Computed values

Within DFT-r2SCAN, CsBeAs (C2/m, no. 12) is found to have a lattice parameter along the a axis of 14.15 angstrom, a b lattice parameter of 3.876 angstrom, a cell parameter along the c axis of 6.695 angstrom, a density of 4.100 g/cm^3, a ⟨dNN⟩ of 2.661 angstrom and a β (conventional cell) of 106.9 °. Within DFT-r2SCAN, Sr2SSe (P4/mmm) is found to have a lattice parameter along the a axis of 4.360 angstrom, a cell parameter along the c axis of 6.167 angstrom, a density of 4.055 g/cm^3, a ⟨dNN⟩ of 3.083 angstrom and a minimum distance from Sr to any other atom of 3.083 angstrom. Within DFT-r2SCAN, Rb2YScSe4 (P2/m) is found to have a lattice parameter along the a axis of 7.145 angstrom, a b lattice parameter of 4.126 angstrom, a cell parameter along the c axis of 8.270 angstrom, a density of 4.415 g/cm^3, a ⟨dNN⟩ of 2.945 angstrom and a β (conventional cell) of 106.7 °. Within DFT-r2SCAN, NaCd2InSe2S2 (Fmm2) is found to have a lattice parameter along the a axis of 8.673 angstrom, a b lattice parameter of 8.857 angstrom, a cell parameter along the c axis of 11.54 angstrom, a density of 4.381 g/cm^3 and a ⟨dNN⟩ of 2.557 angstrom. SiGeO4 (P1, no. 1) (at 4 GPa) was studied in DFT-HSE06, where its lattice parameter along the a axis equals 4.778 angstrom, its b lattice parameter equals 7.245 angstrom, its cell parameter along the c axis equals 7.281 angstrom, its density equals 3.759 g/cm^3, its ⟨dNN⟩ equals 1.645 angstrom and its shortest Ge–neighbor distance in the first coordination shell equals 1.722 angstrom. SrPbTeO6 (P312, no. 149) was studied in DFT-r2SCAN, where its lattice parameter along the a axis equals 5.460 angstrom, its cell parameter along the c axis equals 5.318 angstrom, its density equals 6.269 g/cm^3 and its ⟨dNN⟩ equals 2.034 angstrom. Within DFT-HSE06, InAl3P2Sb2 (Cm, no. 8) (+1% biaxial strain in the (001) plane) is found to have a lattice parameter along the a axis of 13.89 angstrom, a b lattice parameter of 4.232 angstrom, a cell parameter along the c axis of 7.211 angstrom, a density of 3.992 g/cm^3, a ⟨dNN⟩ of 2.475 angstrom and a shortest Al–neighbor distance in the first coordination shell of 2.381 angstrom. Within DFT-r2SCAN, ferroelectric LiTaO3 (at 15 GPa) is found to have a lattice parameter along the a axis of 4.962 angstrom, a cell parameter along the c axis of 13.49 angstrom, a density of 8.173 g/cm^3, a ⟨dNN⟩ of 1.897 angstrom, a shortest Li–neighbor distance in the first coordination shell of 1.914 angstrom and a maximum first-shell Li–neighbour separation r_max of 2.170 angstrom. In experiments on LiTaO3 (R3c) at ambient pressure, a = 5.143, c = 13.756 Å (single crystal). In experiments on LiTaO3 (trigonal (3m), R3c) at ambient pressure, the density is 7.46 g/cm³ (single crystal). Within DFT-HSE06, Pd3PtAg2S6 (P-3m1, no. 164) (at 4 GPa) is found to have a lattice parameter along the a axis of 6.916 angstrom, a cell parameter along the c axis of 5.147 angstrom, a density of 7.183 g/cm^3, a ⟨dNN⟩ of 2.390 angstrom, a shortest S–neighbor distance in the first coordination shell of 2.308 angstrom and a maximum first-shell S–neighbour separation r_max of 2.381 angstrom. Hf2Se (P63/mmc, no. 194) was studied in DFT-r2SCAN, where its lattice parameter along the a axis equals 3.444 angstrom, its cell parameter along the c axis equals 12.20 angstrom, its density equals 11.56 g/cm^3 and its ⟨dNN⟩ equals 2.752 angstrom. Measurements on it find a = 3.44, c = 12.32 Å (anti-2Ha-NbS2 type). Within DFT-r2SCAN, MgPtCuGa (F-43m, no. 216) is found to have a lattice parameter along the a axis of 6.141 angstrom, a density of 10.12 g/cm^3 and a ⟨dNN⟩ of 2.659 angstrom. WPt5 (P-62m, no. 189) (+3% uniaxial strain along [1-100]) was studied in DFT-r2SCAN, where its lattice parameter along the a axis equals 4.910 angstrom, its cell parameter along the c axis equals 4.518 angstrom, its density equals 20.84 g/cm^3, its ⟨dNN⟩ equals 2.744 angstrom, its shortest W–neighbor distance in the first coordination shell equals 2.760 angstrom and its maximum first-shell W–neighbour separation r_max equals 2.874 angstrom. Within HSE06+D3, Cl (Cmce, no. 64) (at 2 GPa) is found to have a lattice parameter along the a axis of 6.115 angstrom, a b lattice parameter of 4.086 angstrom, a cell parameter along the c axis of 8.040 angstrom, a density of 2.344 g/cm^3, a ⟨dNN⟩ of 1.970 angstrom and a shortest Cl–neighbor distance in the first coordination shell of 1.970 angstrom. Experimentally, Cl (Cmce) has a = 6.18, b = 4.417, c = 8.171 Å (55 K, diffraction, on the paper's own axes). Experimentally, Cl2 (orthorhombic, Cmce) at ambient pressure has a density of 2.09 g/cm³. Within r2SCAN+D3(BJ), 2H-SnS2 (P-3m1) (at 4.5 GPa) is found to have a lattice parameter along the a axis of 3.607 angstrom, a cell parameter along the c axis of 5.511 angstrom, a density of 4.888 g/cm^3, a ⟨dNN⟩ of 2.543 angstrom, a shortest Sn–neighbor distance in the first coordination shell of 2.543 angstrom and a maximum first-shell Sn–neighbour separation r_max of 2.543 angstrom. In the lab, SnS2 (CdI2 type, P-3m1) at ambient pressure shows a = 3.639, c = 5.884 Å. In the lab, SnS2 (hexagonal, P-3m1) at ambient pressure shows a density of 4.5 g/cm³. InAlAsSb (Pmm2, no. 25) was studied in DFT-HSE06, where its lattice parameter along the a axis equals 4.317 angstrom, its b lattice parameter equals 4.337 angstrom, its cell parameter along the c axis equals 12.21 angstrom, its density equals 4.917 g/cm^3 and its ⟨dNN⟩ equals 2.619 angstrom. Within DFT-r2SCAN, CaIn2TiO6 (R3, no. 146) is found to have a lattice parameter along the a axis of 5.448 angstrom, a cell parameter along the c axis of 14.53 angstrom, a density of 5.517 g/cm^3 and a ⟨dNN⟩ of 2.040 angstrom. Cd2AlBiO6 (R3) was studied in DFT-HSE06, where its lattice parameter along the a axis equals 5.431 angstrom, its cell parameter along the c axis equals 13.65 angstrom, its density equals 7.951 g/cm^3 and its ⟨dNN⟩ equals 2.001 angstrom. W2RuPt (P4/mmm, no. 123) was studied in DFT-r2SCAN, where its lattice parameter along the a axis equals 3.899 angstrom, its cell parameter along the c axis equals 3.930 angstrom, its density equals 18.45 g/cm^3 and its ⟨dNN⟩ equals 2.757 angstrom. Within DFT-HSE06, KAgSe (P4/nmm) is found to have a lattice parameter along the a axis of 4.543 angstrom, a cell parameter along the c axis of 7.695 angstrom, a density of 4.725 g/cm^3 and a ⟨dNN⟩ of 2.989 angstrom. In the lab, it shows a = 4.52, c = 7.59 Å (diffraction) and a density of 4.84 g/cm³ (PbFCl type, X-ray density, X-ray diffraction). Ta3MoSi2 (Fmm2) was studied in DFT-r2SCAN, where its lattice parameter along the a axis equals 5.042 angstrom, its b lattice parameter equals 8.603 angstrom, its cell parameter along the c axis equals 8.649 angstrom, its density equals 12.30 g/cm^3 and its ⟨dNN⟩ equals 2.579 angstrom. Zn2Ge2PAs3 (C2, no. 5) was studied in DFT-HSE06, where its lattice parameter along the a axis equals 12.42 angstrom, its b lattice parameter equals 5.654 angstrom, its cell parameter along the c axis equals 5.631 angstrom, its density equals 5.000 g/cm^3, its ⟨dNN⟩ equals 2.390 angstrom and its β (conventional cell) equals 116.7 °. HfSn2S6 (R-3, no. 148) was studied in r2SCAN+D3(BJ), where its lattice parameter along the a axis equals 6.343 angstrom, its cell parameter along the c axis equals 17.90 angstrom, its density equals 4.858 g/cm^3, its ⟨dNN⟩ equals 2.565 angstrom, its shortest S–neighbor distance in the first coordination shell equals 2.565 angstrom and its maximum first-shell S–neighbour separation r_max equals 2.569 angstrom. Within DFT-r2SCAN, HfVGa (P4/nmm, no. 129) is found to have a lattice parameter along the a axis of 3.716 angstrom, a cell parameter along the c axis of 7.261 angstrom, a density of 9.906 g/cm^3, a ⟨dNN⟩ of 2.654 angstrom and an avg. distance from V to its 8 NNs of 2.623 angstrom. Within DFT-r2SCAN, In2AlGaP3As (Cm, no. 8) (+1% biaxial strain in the (010) plane) is found to have a lattice parameter along the a axis of 8.183 angstrom, a b lattice parameter of 8.027 angstrom, a cell parameter along the c axis of 5.816 angstrom, a density of 4.296 g/cm^3, a ⟨dNN⟩ of 2.451 angstrom and a shortest Al–neighbor distance in the first coordination shell of 2.402 angstrom.